1. ordered Ba0.75Sr0.25I2 (Pm, monoclinic): DFT-r2SCAN atomic volume 43 A^3/atom
2. Pb2PtO4 (2 1 0) surface (Pbam, orthorhombic): r2SCAN+rVV10 surface formation energy 0.7 J m⁻²
3. MgCoO2 (P4/mmm, tetragonal): r2SCAN+U atomic volume 9 A^3/atom
4. Ca4Se3Cl2 (R-3m, rhombohedral): r2SCAN+rVV10 K0 34 GPa
5. DyAg2Al2 (P4/nmm, tetragonal): DFT-r2SCAN shear modulus 31 GPa, Young modulus 83 GPa
6. HfNb2Mo (Immm): DFT-r2SCAN crystallographic density Dx 10.48 g cm⁻³, energy relative to the most stable decomposition products 20 meV per atom, cohesive energy per atom 6.27 eV/atom, DOS at the Fermi level 1.02 per eV per atom
7. PdP2 (C2/c, monoclinic): DFT-r2SCAN net magnetic moment μ 0.0 μB per atom
8. SrAlSiH (P3m1): DFT-r2SCAN ΔEf -0.5 eV/atom
9. Co8N (3 3 1) surface (Fm-3m, cubic): DFT-r2SCAN surface formation energy 2.3 J m⁻²
10. rocksalt LaBi: r2SCAN+rVV10 theoretical E_gap 0.0 eV; vs experiment: band gap = 0 eV (NaCl type, a metal, no gap)
11. distorted infinite-layer CaFeO2: r2SCAN+U crystallographic density Dx 4.15 g cm⁻³, energy relative to the most stable decomposition products 35 meV per atom
12. In4SnO7 (Pmn21, orthorhombic): DFT-HSE06 theoretical E_gap 2.0 eV
13. Sr3SiO5 (1 0 0) surface (I4/mcm, tetragonal): DFT-r2SCAN surface formation energy 1.1 J m⁻²
14. olivine-type MgAl2S4: DFT-HSE06 theoretical E_gap 4.1 eV; vs experiment: band gap = 4.14 eV (single crystal, 300 K, optical energy gap)
15. Ti4O3N (3 1 0) surface (Pm-3m, cubic): DFT-r2SCAN (remark: perhaps lowered by a distortion) surface formation energy 1.4 J m⁻²
16. pyrite-type ZnSe2 (Pa-3, cubic): DFT-HSE06 K_HSE06 64.4 GPa, modulus of rigidity from HSE06 30 GPa, modulus of elasticity (HSE06) 77 GPa
17. Rb2LiAsO4 (Cmc21, orthorhombic): DFT-r2SCAN theoretical E_gap 4.6 eV
18. ZnBe3O4 (I-42m), (110) surface: DFT-r2SCAN surface formation energy 1.4 J m⁻²
19. PbSn3Te4 (Pm-3m, cubic): r2SCAN+rVV10 net magnetic moment μ 0.0 μB per atom
20. η-carbide-type W3Co3N: DFT-r2SCAN energy by which the lowest altermagnetic ordering is favored over its best non-AM competitor -96.8 meV per magnetic atom
21. K2PbIn2O6 (C2/m, monoclinic): DFT-r2SCAN net magnetic moment μ 0.0 μB per atom
22. Mn3(AsO4)2 (P21/c): r2SCAN+U shear modulus 32 GPa, Young modulus 84 GPa
23. SmAgF4 (P-6): DFT-r2SCAN F2 release energy 4.22 eV per molecule, first-step weight loss due to F2 release 1.7 %
24. PtSnTe (P213, cubic): DFT-HSE06 theoretical E_gap 0.3 eV